Formula & Symmetry & Case & Theory & Theoretical band gap [eV] & measured \\
\hline
4H-tin disulfide & - & 2D form, 4-layer stack & PBE+D3(BJ) & 1.3 & bulk SnS2 (4-layer polytype, P63mc): band gap = 2.22 eV (optical absorption) \\
Hf2ZrSnSe8 & - & sheet & DFT (r2SCAN) & 0.0 & - \\
InAl3O6 & Cm & - & HSE06@PBE & 4.8 & - \\
ordered Sn$_{0.5}$Si$_{0.5}$O$_2$ & Cmmm & - & PBE0 & 4.9 & - \\
fcc ruthenium & - & (110)-oriented surface, 9.4 Å thick film & DFT (PBEsol) & 0.0 & bulk Ru (P63/mmc): band gap = 0 eV (a metal, no gap) \\
monoclinic KO$_3$Cl & P2$_1$/m & (010)-oriented surface, 5.6 Å thick film & HSE06@PBE & 7.0 & bulk KO3Cl (P21/m): band gap = 8.0 eV (reflection and photoemission yield spectra) \\
ordered In$_{0.75}$Ga$_{0.25}$P & P$\bar{4}$3m & - & AM05 & 0.9 & In0.75Ga0.25P (P63mc): band gap = 1.6 eV (nanostructure, 10 K, photoluminescence assigned to band-to-band emission) \\
TiCdCl$_6$ & C2 & - & HSEsol & 3.1 & - \\
NiMoSi$_4$ & C2/m & - & DFT (r2SCAN) & 0.0 & - \\
ordered Ga$_{0.5}$Al$_{0.5}$N & P$\bar{4}$m2 & (100)-oriented surface, 4.7 Å thick film & PBE0@PBE & 3.3 & - \\
aluminum nitride (AlN) & - & (110) slab, t ≈ 9 Å, outermost Al atoms replaced with Ga & DFT (PBEsol) & 0.4 & - \\
ScSbSe$_2$S & - & 2D form & hybrid DFT (HSE06) & 1.7 & - \\
GeC$_3$ & Imm2 & - & DFT (PBE) & 0.3 & - \\
vacancy-ordered double perovskite cesium hexabromostannate & - & - & HSE06@PBE & 2.4 & - \\
ordered Hf$_{0.5}$Zr$_{0.5}$O$_2$ & I4$_1$/a & (110)-oriented surface, 5.4 Å thick film & HSE03 & 4.1 & - \\
MoTiN & Imma & (100)-oriented surface, 8.3 Å thick film & optB88-vdW & 0.0 & - \\